First-principles data

compound & symmetry & case & method & remark & result & observed \\
\hline
BiTe & Fm-3m, no. 225 & +1% isotropic strain within the (110) plane & PBE & without LO-TO splitting & highest optical phonon frequency at Γ 90 cm⁻¹ & BiTe (P-3m1): highest zone-centre phonon 128 cm⁻¹ (film, Raman at room temperature) \\
ordered Cs0.5Na0.5H & R-3m, no. 166 & - & HSE06@PBE & - & calculated bandgap energy 3.14 eV & - \\
Al2GaSb2As & Cm, no. 8 & - & PBEsol & - & formation energy -0.18 eV/atom & - \\
CuPt-ordered Ga0.5Al0.5As & - & under uniaxial strain of -1.5% in the [0001] direction & GFN1-xTB (tight binding) & - & average volume per atom 22.7 Å³ per atom & - \\
ReMg4N4 & P-43m, no. 215 & - & r2SCAN & - & magnetic moment per atom 0.33 μ_B/atom & - \\
Ga6P5As & P3m1 & +6.75% shear strain between [0001] and [1-100] & PBEsol & doubtful & low-frequency dielectric constant 12.9 & - \\
ordered Ga0.25Al0.75N & P3m1, no. 156 & - & PET-OMat-S (machine-learned potential) & - & average volume per atom 10.9 Å³ per atom & - \\
CoTi & Pm-3m, no. 221 & - & LDA (VWN) & - & density of states N(E) averaged over approximately EF ± 0.4 eV 1.294 states/eV per atom; largest atomic spin magnetic moment 0.000 Bohr magnetons & - \\